Formula; Space group; Case; experiment; Method; Remark; Result
AlAs5GaInSb2; Cm, no. 8; -; -; MACE-MPA-0 (machine-learned potential); -; Γ-point frequency of the computational cell's topmost phonon branch 319.1 cm⁻¹
Bi2S2Te; C2/m, no. 12; -1.5% uniaxial strain along [100]; -; r2SCAN+D3(BJ); without LO-TO splitting; highest optical phonon frequency at Γ 247 cm⁻¹
inverse Heusler CoFe2Si; F-43m, no. 216; +0.75% biaxial strain in the (001) plane; unstrained CoFe2Si (F-43m): saturation moment per atom = 1.3 μB (polycrystal, 1.8 K, SQUID magnetometry); PBEsol+SOC; -; net magnetization 1.23 μ_B/atom
HfNbTiN3; P312; -; -; HSE06; -; calculated electronic band gap 0.00 eV